1. AlBN$_{2}$ [Pm], -1.5% biaxial strain in the (100) plane: r2SCAN+rVV10 a 3.122 Å, b 2.741 Å, unit cell dimension c 4.357 Å, crystallographic density D$_{x}$ 2.976 g/cc, mean nearest-neighbour distance 1.524 Å, minimum first-shell coordination distance d$_{min}$ of N 1.373 Å
2. Li2CaCl2Br2 [Cmmm]: PBE0 calculated minimum direct band gap 6.712 eV
3. 6H-Ba$_{4}$Ta$_{2}$O$_{9}$ [P6$_{3}$/m]: PBEsol cell volume per atom 17.4 Å³ per atom [measured: volume 17.83 Å³/atom (diffraction)]
4. SnReS$_{4}$ [R3m]: rVV10 cell volume per atom 20.8 Å³ per atom